Calculated properties

* InNaS2 [R-3m], ε_biax = -1.2% in the (0001) plane: PET-OMat-S+D3(BJ) (machine-learned potential) volume per atom 20.2 A^3/atom [expt.: unstrained InNaS2 (R-3m): volume 20.76 Å³/atom (diffraction)]
* S3SeZr2, 2D form, in-plane strain: -0.8%, biaxial: DFT (PBEsol) orientationally averaged effective hole mass (harmonic average) 0.399 m0, energy difference ΔE with respect to the unstrained lattice 1.793 meV atom⁻¹, mean normal membrane stress (tension positive) -0.935 N/m
* Hg2S2SnTe [Imm2]: AM05 E_form -0.25 eV/atom
* CeNi2SiGe [I4mm]: DFT (PBE) (remark: doubtful) density of states within about 0.2 eV of the Fermi energy 1.365 states/eV per atom
* In6IrO8Si2 [Fm-3m], ε_biax = -3.6% in the (001) plane: DFT (PBE) density 6.968 g/cm^3, mean nearest-neighbor separation 1.976 Å, minimum distance from In to its nearest neighbors 2.348 Å, maximum first-shell bond length around indium 2.559 Å, perpendicular strain ε_⊥ along the (001) normal 4.674 %
* L10 PdZn [P4/mmm], +0.8% [001] uniaxial strain: DFT (PBE) calculated electronic band gap 0.00 eV
* N2TaTi [P3m1], at the lattice parameters of TiWN2: DFT (PBEsol) mean nearest-neighbor separation 1.932 Å, average Ta-site bond length (4 nearest neighbors) 2.063 Å
* GeSi3C4 [P3m1], -1.5% biaxial strain in the (0001) plane: HSE06@PBE calculated electronic band gap 2.83 eV
* HfZrO4 [I41/a]: HSE06@PBE calculated direct gap E_g,dir 6.358 eV
* GaI3O9 [P63], at the lattice parameters of AlI3O9: r2SCAN meta-GGA static dielectric constant 8.5
* Pb6SeTe5 [P-3m1], +1% [11-20] uniaxial strain: LAK (remark: doubtful) electron band mass 0.19 m0
* MoNbSe8Ta2 [Imm2]: PBE+D3(BJ) a 3.390 Å, unit cell dimension b 25.20 Å, lattice parameter c 5.873 Å, density 7.827 g/cm^3, mean nearest-neighbor separation 2.571 Å, minimum distance from Mo to its nearest neighbors 2.548 Å
* Cd2Rh [P4/mmm]: r2SCAN meta-GGA (remark: doubtful: it includes the strain energy of another functional's geometry) E_form -0.20 eV/atom
* S3Se4TeW4 [Cm], -1.6% [010] uniaxial strain: PBE0@PBE calculated electronic band gap 2.04 eV
* Ba2O6TiZr [P4/mmm], under 4 GPa: HSE06 hybrid DFT calculated electronic band gap 3.72 eV [expt.: Ba2O6TiZr (alloy, Pm-3m) at ambient pressure: band gap 3.3 eV (diffuse reflectance)]
* Pd3Pb2S2 [R-3m], +2% uniaxial strain along [11-20]: PET-MAD-S 1.6 (machine-learned potential) volume per atom 21.0 A^3/atom
* CoLa4O8Tl [Cmmm]: r2SCAN meta-GGA magnetic moment per atom 0.16 μB per atom
* Bi3In4Sb [P4mm]: PBE+D3(BJ) volume per atom 29.4 A^3/atom
* CaTi2S4 [Fd-3m]: DFT (PBEsol) volume per atom 21.2 A^3/atom
* Hg2SeTe [Fmmm]: DFT (PBE) volume per atom 28.6 A^3/atom
* gamma-Si3N4 [Fd-3m]: DFT-LDA electron band mass 0.38 m0 [expt.: Si3N4 (amorphous): electron mass 0.5 m_e (film, approximate value)]
* Mo3Ru12W [Pmm2], -2% [001] uniaxial strain: PET-OMat-S (machine-learned potential) energy difference ΔE with respect to the unstrained lattice 4.651 meV atom⁻¹, stress along the uniaxial loading direction (positive for tension) -5.703 GPa
* HfTiSe2Te2, sheet, +1.5% uniaxial strain along a shortest lattice vector: DFT (PBE) energy difference ΔE with respect to the unstrained lattice 0.965 meV atom⁻¹, σ_2D (uniaxial, tensile positive) 0.710 N/m
* Al4PAs3 [I-42m]: MACE-MPA-0 (machine-learned potential) lowest ω_opt(Γ) (< 0 if imaginary) 110.8 cm⁻¹
* Al2Ga3InN6 [Cm]: PET-OMAD-S+D3(BJ) (machine-learned potential) bulk modulus K 182 GPa
* AuBr4In [P3m1]: optB88-vdW calculated electronic band gap 0.00 eV
* O4Pb3Sn [I4mm], (001) plane strained biaxially by +2.4%, remaining dimensions unchanged: SCAN electron band mass 0.34 m0
* elemental selenium [P3121]: PBEsol+D4 (remark: doubtful: the gap is so narrow that the bands may be inverted) orientationally averaged effective hole mass (harmonic average) 0.125 m0 [expt.: hole mass 1.4 m_e (trigonal, density-of-states)]
* α-titanium, ε_biax = +1% in the (0001) plane: r2SCAN meta-GGA density of states within about 0.2 eV of the Fermi energy 0.908 states/eV per atom, avg. Fermi velocity v_F 3.180 10⁵ m/s, energy difference ΔE with respect to the unstrained lattice 1.678 meV atom⁻¹, direction-averaged in-plane stress σ_ip (positive for tension) 2.127 GPa
* glaserite-type K3NaO8Se2 [P-3m1], uniaxial strain ∥ [1-100]: +3%, transverse dimensions constant: r2SCAN meta-GGA mean nearest-neighbor separation 1.918 Å, minimum distance from Na to its nearest neighbors 2.361 Å, maximum first-shell bond length around sodium 2.436 Å
* Al2Ga3N6Sc [P3m1]: PET-OMAD-S (machine-learned potential) G_VRH 86.14 GPa, Young's modulus (Voigt–Reuss–Hill average) 222.3 GPa, C11 309.6 GPa, C12 121.7 GPa, C13 99.77 GPa, C33 328.0 GPa
* CGSe [Pmn21], ε_biax = +1% in the (100) plane: DFT-LDA maximum first-shell bond length around gallium 2.491 Å, perpendicular strain ε_⊥ along the (100) normal -0.869 %